DFT results

- zinc blende AlAs (space group #216), under biaxial strain of +0.75% in the (110) plane: DFT-PBEsol volume 23 Å^3/atom [experimental value: unstrained AlAs (F-43m): volume 22.67 Å³/atom (diffraction)]
- Ag4Pd5 (space group #139): EAM (force field) volume 16 Å^3/atom
- Br2I4InNaSr2 (space group #1): MACE-MPA-0 (machine-learned potential) volume 44 Å^3/atom
- Pt3SSe4Te (space group #8): r2SCAN+D3(BJ) volume 21 Å^3/atom
- CN2Nb2V (space group #139): GAM volume 11 Å^3/atom
- Se2Te (space group #166): rev-vdW-DF2 volume 28 Å^3/atom
- kesterite Cu2S4SnZn, under biaxial strain of -1.2% in the (001) plane: DFT-PBEsol volume 19 Å^3/atom [experimental value: unstrained Cu2S4SnZn (I-4): volume 20.02 Å³/atom (293 K, diffraction)]
- InSiTe4TlZn (space group #23), uniaxially strained by +0.5% along [100]: DFT (r2SCAN) volume 31 Å^3/atom